Calculations on FeRbO2 (Fd-3m, No. 227) with DFT (r2SCAN) yield a volume of 18.7 Å³ per atom. In the lab, FeRbO2 (Pbca) shows a volume of 16.86 Å³/atom (298 K, diffraction).
Calculations on AlV2B6 (P6/mmm, No. 191) with DFT-PBE yield a volume of 8.0 Å³ per atom.
Calculations on HgAgTlTeSe (Pnma, No. 62) with DFT-PBEsol yield a volume of 27.7 Å³ per atom.
Calculations on Pb8K2Cs5 (R-3m, No. 166) with DFT (r2SCAN) yield a volume of 47.2 Å³ per atom.
Calculations on ordered Ba0.5Ca0.5O (P63/mmc, No. 194) with HSEsol yield a net magnetic moment of 0.00 μB per atom.
Calculations on Cu2SmO4 (C2/c, No. 15) with DFT-PBE yield a formation energy of -1.62 eV per atom.
Calculations on Rb2PdH4 (P42/mnm) with hybrid DFT (HSE06) yield a volume of 21.5 Å³ per atom. Experimentally, it has a volume of 20.60 Å³/atom (diffraction).
Calculations on Al2CaS4 (I-4, No. 82) with DFT-PBE yield a net magnetic moment of 0.00 μB per atom.
With DFT-PBE, we obtain for Cr3V6B2C7 (Amm2, No. 38) a density of 5.93 g/cm³, an energy above competing phases of 53 meV/atom, a cohesive energy of 6.66 eV/atom and a states at Fermi level of 0.52 per eV per atom.
With DFT-PBE, we obtain for Mn3Cu2O8 (C2/m, No. 12) a formation energy of -1.32 eV per atom.
Calculations on CaAl2Sn2 (P-3m1) with DFT (r2SCAN) yield a formation energy of -0.28 eV per atom.
Calculations on Mn2Ca5O7 (P-1, No. 2) with r2SCAN+U yield a largest atomic moment of 4.32 μB, a magnetisation of 0.00 T and a lead of parallel spins over the best other order of -8 meV per magnetic atom.
With DFT (r2SCAN), we obtain for AlBe4Fe (F-43m, No. 216) (no spin) a shear modulus of 145 GPa and a Young's modulus of 334 GPa.
With AFQMC on the volume (with the RPA's size correction and r2SCAN's curve), we obtain for BN (F-43m) a volume by AFQMC of 5.86 Å³ per atom and a bulk modulus by AFQMC of 387 GPa. As measured, it has a volume of 5.91 Å³/atom (diffraction) and a bulk modulus of 400 GPa (zinc blende, 300 K).
With r2SCAN+rVV10, we obtain for ordered KW1.5Mo1.5Se3 (Pm, No. 6) a volume of 22.7 Å³ per atom.
With DFT (r2SCAN), we obtain for SrB3PO8 (P3, No. 143) (no spin) a volume of 10.6 Å³ per atom.
With r2SCAN+U, we obtain for VIrO4 (Cmcm, No. 63) a density of 6.88 g/cm³ and an energy above competing phases of 64 meV/atom.
Calculations on TaRu2B (Fm-3m) with DFT (r2SCAN) yield a net magnetic moment of 0.00 μB per atom.
With r2SCAN+rVV10, we obtain for Al2Sr3C12 (P-6m2, No. 187) a volume of 13.8 Å³ per atom.
With DFT (r2SCAN), we obtain for Be2Os3Si4 (Fddd, No. 70) a net magnetic moment of 0.00 μB per atom.
With a learned potential, which relaxed it where DFT didn't, we obtain for Al2Pt3Sc3 (P63/mcm, No. 193) a volume, as a learned potential alone relaxes it of 17.34 Å³ per atom, a formation energy, as a learned potential alone relaxes it of -1.100 eV per atom and an energy above rivals, as a learned potential alone relaxes it of 87 meV per atom.
Calculations on InPd3 (Pm-3m, No. 221) with DFT (r2SCAN) yield a formation energy of -0.47 eV per atom. As measured, InPd3 (I4/mmm) has a formation enthalpy of -212.6 kJ/mol (powder, 320 K, liquid-tin solution calorimetry).
Calculations on epsilon-TiO with r2SCAN+U yield a formation energy of -2.61 eV per atom. Experiment gives TiO (cubic, Fm-3m) a formation enthalpy of -519.7 kJ/mol (298 K).
Calculations on 6H-perovskite Ru2NiBa3O9 with DFT (r2SCAN) yield a density of 6.73 g/cm³, an energy above competing phases of -66 meV/atom and a cohesive energy of 5.34 eV/atom.
With DFT (r2SCAN), we obtain for ZrP2S6 (R3, No. 146) a volume of 25.2 Å³ per atom.
Calculations on Cu2PbO4 (I41/a, No. 88) with DFT (r2SCAN) yield a largest atomic moment of 0.58 μB and a size of the spin polarisation at Fermi level of 0.0 %.
Calculations on Zn5ClO31N9 (P1, No. 1) with r2SCAN+rVV10 yield a bulk modulus of 19 GPa.
With DFT-PBE, we obtain for CoTa2O6 (P42/mnm) a largest atomic moment of 2.49 μB, a magnetisation of 0.00 T and a lead of parallel spins over the best other order of -7 meV per magnetic atom.
Calculations on SnAuGd (P63mc, No. 186) with DFT (r2SCAN) yield a shear modulus of 46 GPa and a Young's modulus of 117 GPa.
With DFT-PBE, we obtain for ZrGa2F6 (Pnnm, No. 58) a volume of 24.6 Å³ per atom.
Calculations on Th2BaO2N2 (R-3m, No. 166) with hybrid DFT (HSE06) yield a theoretical band gap of 2.17 eV.
With DFT (r2SCAN), we obtain for PdMg2Eu (Cmcm, No. 63) a formation energy of -0.48 eV per atom.